Computed values

| compound | space group | system | functional | remark | result | observed |
|---|---|---|---|---|---|---|
| Ge3ReO8 | Pmn21, no. 31 | - | HSE06 | - | maximum local moment m_max 1.30 Bohr magnetons; J_s 0.00 T | - |
| Ni2SnO4 | Fd-3m, no. 227 | - | r2SCAN+U | - | bulk modulus B_0 184 GPa | - |
| RuOs2Ir | Amm2, no. 38 | - | r2SCAN | - | formation energy from the elements 0.03 eV atom⁻¹ | - |
| WFeBi2 | Cm | - | r2SCAN+rVV10 | - | maximum local moment m_max 3.14 Bohr magnetons; abs((N_↑ − N_↓)/(N_↑ + N_↓)) at E_F 17 % | - |
| Ba2Au | P4/mmm, no. 123 | - | r2SCAN | - | net spin moment 0.00 μ_B/atom | - |
| Ir2Si3 | Pmn21, no. 31 | - | r2SCAN | - | net spin moment 0.00 μ_B/atom | - |
| NiFeHTeO6 | P21, no. 4 | - | r2SCAN+U | - | mass density 5.65 g/cm^3 | - |
| TaFe2Rh | P4/nmm, no. 129 | - | r2SCAN | the magnetic order is undecided | net spin moment 1.21 μ_B/atom | - |
| CuZnVO4 | I212121 | (110) surface | r2SCAN+U+rVV10 | may be polar | surface energy σ 0.94 J m-2 | - |
| Ag4CdFe2TiO8 | C2/m, no. 12 | - | r2SCAN | - | E_hull (compound itself excluded from the hull) 39 meV per atom | - |
| SnWSe5 | P3, no. 143 | - | r2SCAN+rVV10 | - | formation energy from the elements -0.36 eV atom⁻¹ | - |
| ZrTiMn4 | R3m | (0001) surface | r2SCAN | - | surface energy σ 2.04 J m-2 | - |
| Fe15ScO24 | R-3 | - | r2SCAN+U | - | maximum local moment m_max 3.99 Bohr magnetons; J_s 0.14 T; energy by which FM order is favored over the best competing order -117 meV per magnetic atom | - |
| ScMnFe | Cmcm, no. 63 | double counting: fixed, kelvin: 600 | PBEsol+DMFT at 600 K with a fixed double counting, paramagnetic | - | DMFT gap in the paramagnetic phase 0.0 eV; mass enhancement m*/m from DFT+DMFT 2.90; DMFT electronic specific heat coefficient per formula unit 37.8 mJ/(mol K²); local magnetic moment at long times in dynamical mean-field theory 2.00 Bohr magnetons; instantaneous local moment from dynamical mean-field theory 2.77 Bohr magnetons | - |
| MnFeSc2O6 | Pmn21, no. 31 | - | r2SCAN+U | - | V/N 11.1 Å3/atom | - |
| RaRhCuH6 | Pbcm | - | r2SCAN | - | V/N 11.5 Å3/atom | - |
| Ti2MnFeRuCu | P4/nmm, no. 129 | - | r2SCAN | - | mass density 7.54 g/cm^3; E_hull (compound itself excluded from the hull) 49 meV per atom; energy of cohesion 4.92 eV atom⁻¹; D(E_F) 0.40 per eV per atom | - |
| Co2Te3 | R-3, no. 148 | - | PBEsol | - | mass density 8.46 g/cm^3; E_hull (compound itself excluded from the hull) 18 meV per atom; D(E_F) 0.79 per eV per atom | - |
| C28H30O2N8Se8S4 | P-1, no. 2 | - | HSE06+D3 | - | calculated bandgap 2.21 eV | - |
| Sc4Se5 | I4/mmm, no. 139 | - | r2SCAN+rVV10 | - | calculated bandgap 0.00 eV | - |
| GaSnSb | P63mc, no. 186 | (11-20) facet | r2SCAN+rVV10 | - | surface energy σ 0.60 J m-2 | - |
| InVTe3 | P21/m, no. 11 | - | r2SCAN+rVV10 | the magnetic order is undecided | maximum local moment m_max 2.06 Bohr magnetons; J_s 0.16 T; energy by which FM order is favored over the best competing order 0.0 meV per magnetic atom | - |
| Mn2Co4GeSi | P4/mmm, no. 123 | - | r2SCAN | - | mass density 8.29 g/cm^3; E_hull (compound itself excluded from the hull) 2 meV per atom; energy of cohesion 4.62 eV atom⁻¹; D(E_F) 0.28 per eV per atom | - |
| YCuS2 | P4/nmm, no. 129 | - | the learned potential PET-MAD, at its own relaxed structure and not DFT's | - | MLIP-relaxed volume 20.95 Å3/atom; E_f (MLIP energies, MLIP-relaxed geometries) -1.499 eV atom⁻¹; ML-potential decomposition energy (negative if stable, all structures relaxed with the same potential) 115 meV per atom | YCuS2 (Pnma): volume 21.06 Å³/atom (diffraction) |